HSE06 hybrid DFT gives an ultrathin sheet of palladium selenite a calculated minimum direct band gap of 3.247 eV. DFT (PBEsol) gives Si3N4 [Fd-3m] (on the lattice of Ge3N4) a calculated minimum direct band gap of 2.683 eV. Experiment gives unstrained Si3N4 (Fd-3m) a band gap of 4.85 eV (powder, soft X-ray emission and absorption).